Simulation summary

When cesium sodium actinium chloride (Cs2NaAcCl6) (Fm-3m, #225) is calculated with r2SCAN+rVV10, the density is 3.58 g cm⁻³, the energy relative to competing phases is 49 meV atom⁻¹ and the E_coh is 3.96 eV atom⁻¹. We ran r2SCAN+D4 on mercury telluride (HgTe) (P63/mmc, #194) and found that its V/N is 28.1 Å^3/atom. When HgTe (F-43m) is measured, the volume is 33.50 Å³/atom (diffraction). When MnBaAsF (P4/nmm, #129) is calculated with DFT-r2SCAN, the shear modulus is 32 GPa and the E is 80 GPa. When yttrium manganese oxide (YMn2O4) (I41/a, #88) is calculated with DFT-r2SCAN, the calculated E_g is 1.01 eV. When SiAs (R3m, #160) is calculated with DFT-r2SCAN, the V/N is 23.9 Å^3/atom. We ran DFT-r2SCAN on spinel Co3Se4 (Fd-3m) and found that its V/N is 17.8 Å^3/atom. Experimentally, Co3Se4 (C2/m) has a volume of 16.29 Å³/atom (diffraction). We ran DFT-r2SCAN on potassium iron telluride (KFeTe2) (I-4m2, #119) and found that its site magnetic moment (max.) is 3.43 Bohr magnetons and its μ_0M is 0.00 T. We ran DFT-r2SCAN on B3O4F (Pnma, #62) and found that its magnetic moment is 0.00 μB/atom.